Computed values

compound; space group; system; method; remark; result; lab value
HfTi2Pt4P4; I-42m; -; PET-MAD-S 1.6 (machine-learned potential); -; volume 17.8 Å^3/atom; -
Ag2Cu2TiTe4; I-42m; -; PBEsol; -; conduction-band effective mass 1.06 mₑ; -
AgVGe; P4/nmm; fixed MgVGe cell; PBEsol; -; calculated VBM–CBM gap 0.00 eV; -
RbCl2; I4/mmm; -; WC; -; enthalpy of formation -1.40 eV/atom; -
AgAl3As2Te2; P-4m2; -; LDA; -; volume 25.6 Å^3/atom; -
Rb2HgGeSe4; I-42m; -; PBEsol; -; enthalpy of formation -0.69 eV/atom; -
MgPtPdGa; Pmmm; -; PBEsol; -; enthalpy of formation -0.74 eV/atom; -
Mg2GeO4; Cmc21; external pressure of 5 GPa; HSE06; -; volume 9.1 Å^3/atom; Mg2GeO4 (Fd-3m) at ambient pressure: volume 10.01 Å³/atom (diffraction)
Sc3Sb2Te; Immm; -; HSE06; -; calculated VBM–CBM gap 0.00 eV; -
Hg2GeSiAs4; I-4; +1% uniaxial strain along [001]; PET-OMat-S (machine-learned potential); -; volume 25.9 Å^3/atom; -
YCuIn; C2/m; -; r²SCAN; -; ⟨d⟩ from the In site to its 4 NNs 2.772 Å; -
SrPdSb; P-6m2; +3% uniaxial strain along [1-100]; LDA; -; "DOS near EF (about ±0.2 eV) 0.512 states/eV per atom; average electron speed at the Fermi level 5.707 10⁵ m/s; E_strained − E_unstrained 6.589 meV atom⁻¹; longitudinal stress in uniaxial tension (+) or compression (−) 2.659 GPa"; -
NaTlS; P3m1; -; HSE06; -; Debye temperature ΘD from the average sound velocity 106.7 K; -
B3N2P; I-4m2; -1.5% biaxial strain in the (110) plane; PBEsol; -; min. optical phonon freq. at Γ (imag. as negative) 348.6 1/cm; -
GeGa2O4; Ama2; -; PBEsol; -; "min. optical phonon freq. at Γ (imag. as negative) 34.88 1/cm; relative permittivity εr (electronic contribution, averaged over directions) 3.919; directionally averaged long-wavelength refractive index 1.980"; -
MgCdZnS3; Imm2; -; PBEsol; -; "vt (polycrystal) 2.402 km s⁻¹; Debye temperature ΘD from the average sound velocity 286.7 K"; -
YGaO3; Pcca; -; r2SCAN+D3(BJ)-ATM; -; "min. optical phonon freq. at Γ (imag. as negative) -33.07 1/cm; relative permittivity εr (electronic contribution, averaged over directions) 3.861; directionally averaged long-wavelength refractive index 1.965"; -
rhombohedral BaTiO3; R3m; +3% biaxial strain in the (10-10) plane, other dimensions held; vdW-DF-C09; -; calculated lowest direct bandgap 2.968 eV; unstrained BaTiO3 (tetragonal, P4mm): smallest direct gap 3.13 eV (single crystal, 298 K, from k^2 extrapolation, optical absorption edge)
chalcopyrite In0.5Ga0.5P; -; -; PBEsol; -; enthalpy of formation -0.30 eV/atom; -
Zn2GaAl3O8; R-3m; -; PET-MAD-S 1.6 (machine-learned potential); without LO-TO splitting; highest optical phonon frequency at Γ 741 1/cm; -
InGa3Sb3As; Pm; -; HSE06; -; calculated VBM–CBM gap 0.58 eV; -
SmCu2Ge2; I4/mmm; -; MACE-MPA-0 (machine-learned potential); not the ground state; min. optical phonon freq. at Γ (imag. as negative) 30.61 1/cm; -
TaNb2Si2C5; P3m1; -; r²SCAN; -; enthalpy of formation -0.09 eV/atom; -
Mo3Ru; P2/m; -; r²SCAN; -; enthalpy of formation 0.11 eV/atom; -